First-principles data

Crystal	Space group	Method	Remark	Mean atomic volume [Å³ per atom]	measured
Lu2ZrO5	Cmcm	r2SCAN+D3(BJ)	-	15	-
GeSc2Te4	I-4m2, No. 119	optB88-vdW	-	30	-
KFeMo2O8	P-3m1, No. 164	r2SCAN	-	16	-
AgTaO3	P4/mbm, No. 127	PET-OMAD-S (machine-learned potential)	-	12	AgTaO3 (R3c): volume 12.10 Å³/atom (diffraction)
La2Ni4P3	I-4m2, No. 119	PBEsol	-	16	-
Zn5S4Te	I-4, No. 82	Stillinger-Weber (force field)	-	22	-
Mg3HfTi2N6	C2/m	r2SCAN	-	10	-
CaGa2SiN4	I-42m, No. 121	PBEsol	-	12	-
YbHCl	P4/nmm, No. 129	HSE06	-	17	-
CrCo5	C2/m, No. 12	r2SCAN	doubtful	11	-
Hf3ScAs2	P-4m2, No. 115	PBEsol	-	18	-
CaPdIn4	Cmcm, No. 63	PBEsol	-	23	-
ZrPd2O6	P-31m, No. 162	SevenNet-l3i5 (machine-learned potential)	-	12	-
InGa2As3	C2221	PET-OMAD-S (machine-learned potential)	-	24	-
HfZrN2O	I4mm, No. 107	r2SCAN	-	17	-
HfTi4N5	Immm, No. 71	PET-OMat-S (machine-learned potential)	-	10	-
CdMg5Te6	Cm	r2SCAN	-	34	-
GeSi3	P-4m2, No. 115	PET-OMat-S (machine-learned potential)	-	21	-
Ga3AlP2Sb2	P3m1, No. 156	PET-OMAD-S (machine-learned potential)	-	24	-
Ni5Al3	Pbam	MEAM (force field)	doubtful: it relaxed to a cell whose proportions differ from the given one's by over 8%	12	-
Fe5Co4Pd	P4/m, No. 83	PBEsol	-	11	-
W4Mo4Cr	Fmmm, No. 69	PET-OMat-S (machine-learned potential)	-	16	-
Sc6Te3S2	C2, No. 5	HSEsol+SOC	-	23	-
TiCu2	P6/mmm, No. 191	PBEsol	-	13	-
YbMn2Ge2	I4/mmm, No. 139	PBEsol	-	16	volume 17.89 Å³/atom (diffraction)
KLiSeO4	Imm2, No. 44	PBEsol	-	19	-
Ti2ZnGe3	Amm2, No. 38	r2SCAN	-	16	-
LiGaS2	Cm, No. 8	vdW-DF3-opt1	-	18	LiGaS2 (Pna21): volume 19.90 Å³/atom (diffraction)
MgAgInSe3	Cm	r2SCAN	-	27	-
vysotskite (PdS)	P42/m	PBEsol	-	17	volume 17.07 Å³/atom (diffraction)
In3GaAl2AsSb5	P1, No. 1	MACE-MPA-0 (machine-learned potential)	-	32	-
HfCo2Ni2Ga3	P-4m2, No. 115	MS2	-	13	-